Si2O3Se (Ima2) by r²SCAN -> D_calc 2.67 g/cm3, E_hull (compound itself excluded from the hull) 57 meV atom⁻¹, cohesive energy per atom 5.74 eV atom⁻¹
ZrRh2SnSb2 (P-42m) by r2SCAN+rVV10 -> elastic shear modulus 44 GPa, elastic modulus (E) 118 GPa
S3SnSr2 (P-3m1) by HSE06+D3 -> volume per atom 25.6 Å³ per atom
ClIPb (211) (P4/nmm) by r2SCAN+rVV10 -> surface energy σ 0.29 J m-2
β-NV2 (P-31m) by r²SCAN -> Wulff shape elongation 1.13, equilibrium crystal shape (ECS) flatness 1, percentage of total facet area from the dominant form in the equilibrium morphology 55 %, Wulff-averaged surface energy 2.68 J m-2, E_form (5 nm NP) -0.870 eV atom⁻¹, sphericity of the equilibrium crystal shape 0.93
BaN2Si (Cmce) by G₀W₀@r2SCAN -> theoretical fundamental band gap from G₀W₀ 4.62 eV; vs observed: optical gap 4.1 eV (roughly, at an unstated temperature)
Nb4O16Sn3 (C2) by HSE06 -> volume per atom 12.2 Å³ per atom
Hf5N12Ta3 (0001) (R-3) by r²SCAN -> surface energy σ 1.44 J m-2
Cd8InNTe31Zn23 (P1) by HSEsol -> volume per atom 28.8 Å³ per atom
Al2Ni3Si3 (10-17) (R3m), no spin by r²SCAN -> surface energy σ 1.54 J m-2
BiC3Hf4Tl (P21/m) by PBEsol -> net magnetic moment μ 0.00 μB per atom
As2SiZn (P-4m2) by r²SCAN -> volume per atom 21.4 Å³ per atom